DFT results

formula  space group  system  theory  remark  result  experimental value
Ba3FeBi2O9  P-3m1  neutral O vacancy (next to 2 Bi), 30-atom cell  HSE  -  electronic density of states near the Fermi level (within about 0.4 eV) 0.074 states/eV per atom; DOS spin polarization near EF 24.17 %; net spin magnetisation per cell 8.527 Bohr magnetons; largest single-site spin moment (m_max) 3.919 Bohr magnetons  -
β-Al9Mn3Si  -  -  r²SCAN+rVV10  doubtful: the moment doesn't fit the electron count, so bands are partly filled on this k-mesh  largest single-site spin moment (m_max) 1.985 Bohr magnetons  -
Sc10SbAs7Se2  Pm  -  r²SCAN  -  electronic density of states near the Fermi level (within about 0.4 eV) 0.261 states/eV per atom; formation energy referenced to the I4/m phases of Sc5Sb4Se and Sc5As4Se 13.93 meV per atom  -
orthorhombic Al3PtY4  No. 25  substitutional Cu impurity at the Pt site (Cu_Pt), 1 out of 4  vdW-DF3-opt1  -  electronic density of states near the Fermi level (within about 0.4 eV) 0.879 states/eV per atom  -
cubic IrBaNaH6  No. 216  substitutional Mn impurity at the Ir site (Mn_Ir), 1 out of 4  GGA-PBEsol  -  net spin magnetisation per cell 2 Bohr magnetons; largest single-site spin moment (m_max) 2.053 Bohr magnetons  -
tetragonal AgPd5Si  No. 123  substitutional Mg impurity at the Ag site (Mg_Ag), 1 out of 4  rev-vdW-DF2  doubtful: it includes the strain energy of another functional's geometry  energy of substitution -1.63 eV  -
IrTe5  C2/m  (010) surface, 4.1 Å film  GGA-PBEsol  doubtful  electronic density of states near the Fermi level (within about 0.2 eV) 0.317 states/eV per atom  -
monoclinic InAlMg5Ca  No. 15  -  DFT-LDA  -  calculated VBM–CBM gap 0.00 eV  -
GaS  Cm  -  HSE06+D3(BJ)  -  mean atomic volume 20.8 Å3/atom  GaS (P63/mmc): volume = 21.57 Å³/atom (diffraction)
orthorhombic Sn2PtPd2  No. 36  -  GGA-PBEsol  without LO-TO splitting  highest Γ-point phonon frequency 197 1/cm  -
TiAuIn2  P4/mmm  -  SevenNet-0 (machine-learned potential)  -  mean atomic volume 19.9 Å3/atom  -
orthorhombic TiCa2O4  No. 70  -  vdW-DF2  -  calculated widest gap in the density of states around EF 3.711 eV; calculated energy of the lowest unoccupied state relative to the highest occupied state 3.711 eV  -
NbNiAl2  P4/mmm  (110) surface, 4.0 Å film  r²SCAN+rVV10  -  calculated VBM–CBM gap 0.00 eV  -
tetragonal GaZr4Si  No. 97  neutral Zr self-interstitial (Zr_i), 24-atom supercell  r²SCAN  -  electronic density of states near the Fermi level (within about 0.4 eV) 0.636 states/eV per atom  -
orthorhombic CoY3  No. 62  (100) slab, 10.3 Å slab  HSE  doubtful: it includes the strain energy of another functional's geometry  surface energy 1.10 J/m2  -
monoclinic Sn2Ge3Se4Te  No. 8  (010) slab, 4.1 Å slab  HSE  -  average nearest-neighbour interatomic distance 2.601 angstrom; z_max − z_min of the slab's atomic positions 2.506 angstrom; smallest interatomic separation 2.513 angstrom  -
Zr4NiZn3  P4/mmm  (110) surface, 4.6 Å film  r²SCAN  -  electronic density of states near the Fermi level (within about 0.2 eV) 0.959 states/eV per atom  -
tetragonal Ru3Sc4Si  No. 123  neutral interstitial O (O_i), 32-atom supercell  GGA-PBEsol  -  electronic density of states near the Fermi level (within about 0.4 eV) 0.507 states/eV per atom  -
orthorhombic Mo5WNb6  No. 71  -  BEEF-vdW  doubtful: it includes the strain energy of another functional's geometry  formation enthalpy -0.11 eV atom⁻¹  -
chalcopyrite AGSe  No. 122  substitutional Te impurity at the Se site (Te_Se), 1 out of 16  DFT-LDA  doubtful: it includes the strain energy of another functional's geometry  energy of substitution 0.52 eV  -
monoclinic ZrSn2F8  No. 12  two-dimensional structure, number of layers: 2  HSE  -  calculated VBM–CBM gap 5.37 eV  -
monoclinic CoY3Te  No. 11  (110) slab, 3.5 Å slab  HSE  -  electronic density of states near the Fermi level (within about 0.2 eV) 0.665 states/eV per atom  -
Li2PbO3  C2/c  -  HSEsol  -  calculated VBM–CBM gap 2.33 eV  -
triclinic Pb2Ag3CuTe6  No. 1  -  AM05  doubtful: it includes the strain energy of another functional's geometry  formation energy referenced to the Imm2 phases of Cu2PbTe3 and Ag2PbTe3 -0.515 meV per atom  -
TiBi4  P4/mcc  (101) surface, 8.9 Å film  r²SCAN  doubtful: the average over energy may be far from the value at the Fermi level itself, and can even change the other way  electronic density of states near the Fermi level (within about 0.2 eV) 0.522 states/eV per atom  -
RuCo2GeSi2  P4mm  (110) surface, 8.1 Å film  GGA-PBEsol  -  average nearest-neighbour interatomic distance 2.360 angstrom; z_max − z_min of the slab's atomic positions 6.701 angstrom; smallest interatomic separation 2.252 angstrom  -
orthorhombic Hg2CdSeTe2  No. 36  (100) slab, 20.2 Å slab  GGA-PBEsol  -  ionization potential 5.09 eV  -
Zr3O  P6322  H substituting for O, 1 in 6  AM05  -  electronic density of states near the Fermi level (within about 0.4 eV) 0.757 states/eV per atom  -
tetragonal Cu5Rh  No. 123  -  BLYP  -  electronic density of states near the Fermi level (within about 0.2 eV) 0.641 states/eV per atom  -
RhPt2Zn3  P4/mmm  -  PET-OMat-S (machine-learned potential)  -  formation enthalpy -0.51 eV atom⁻¹  -
vanadium dioxide(R)  -  -  PBEsol+SOC  -  electronic density of states near the Fermi level (within about 0.2 eV) 0.511 states/eV per atom; largest single-site spin moment (m_max) 1.025 Bohr magnetons; largest absolute orbital contribution to an atom's magnetic moment 0.023 Bohr magnetons  -
scheelite-type calcium molybdate  No. 88  -  r²SCAN  -  calculated VBM–CBM gap 3.77 eV  band gap = 3.79 eV (tetragonal scheelite, powder, UV-vis diffuse reflectance)